Calculated properties

HSE run on barium zirconium selenide [I4/mcm] finished: calculated bandgap energy = 1.3 eV
GW (G0W0 from r²SCAN) run on Cs2SrSnGeSe4 [Cm] finished: calculated bandgap energy = 1.7 eV
PET-OMAD-S (machine-learned potential) run on Au2In4Pb [I4mm] finished: G_VRH = 6.86 GPa, Young's modulus (Voigt–Reuss–Hill average) = 19.70 GPa, second-order elastic constant C11 = 57.81 GPa, second-order elastic constant C12 = 48.19 GPa, second-order elastic constant C13 = 45.52 GPa, second-order elastic constant C33 = 61.30 GPa
mBEEF run on Fe6PtPd [Fm-3m], +1.5% uniaxial strain along [001] finished: density of states within about 0.2 eV of the Fermi energy = 0.989 states/eV per atom, spin polarization around the Fermi energy = -70.34 %, highest spin moment of any atom = 3.027 Bohr magnetons, E(ε) − E(0) = -0.807 meV atom⁻¹, uniaxial stress (tension positive) = -1.368 GPa
LAK run on NaLiWO4 [I-4] finished: calculated bandgap energy = 5.3 eV
r²SCAN run on UAu2 [Cmcm] finished: density of states within about 0.2 eV of the Fermi energy = 1.056 states/eV per atom, spin polarization around the Fermi energy = 47.03 %, highest spin moment of any atom = 2.622 Bohr magnetons; vs expt.: UAu2 (P6/mmm): ordered moment 1 μB (for U, 2 K, magnetometry and neutron diffraction)
AM05 run on Fe2NiZnC [P4/mmm], spins 120° spiral finished: density of states within about 0.4 eV of the Fermi energy = 0.871 states/eV per atom, highest spin moment of any atom = 1.419 Bohr magnetons, energy relative to the FM-initialized state = 21.79 meV per Fe atom
GGA-PBEsol run on HfZrCo2Ni2Zn2 [P-4m2] finished: volume = 13 Å3/atom
B3LYP run on Rb2AgCoCl6 [P-3m1] finished: calculated bandgap energy = 2.8 eV
DD-r²SCANH run on IrSi4O10 [P4/ncc], on the lattice of CoSi4O10 finished: total magnetic moment per atom = 0.2 μB/atom
HSE run on AuPd2CuSn2 [P3m1], +0.5% uniaxial strain along [1-100] finished: density of states within about 0.2 eV of the Fermi energy = 0.256 states/eV per atom, E(ε) − E(0) = 0.001 meV atom⁻¹, uniaxial stress (tension positive) = -0.097 GPa
r²SCAN-L run on Si3C2Sn [P3m1], at 8 GPa finished: density of states within about 0.4 eV of the Fermi energy = 0.120 states/eV per atom
r²SCAN run on Ti5CN4 [R-3m] finished: volume = 10 Å3/atom
HSE06+BSE run on Pb2Zr3O8 [C2/m], +1% biaxial strain in the (010) plane finished: RI at 589 nm (incl. excitons) = 2.291
HSE run on Zr6CrSb2 [P-62m] finished: calculated bandgap energy = 0.0 eV
GGA-PBEsol run on Co4Ru5 [I4/mmm] finished: density of states within about 0.2 eV of the Fermi energy = 1.217 states/eV per atom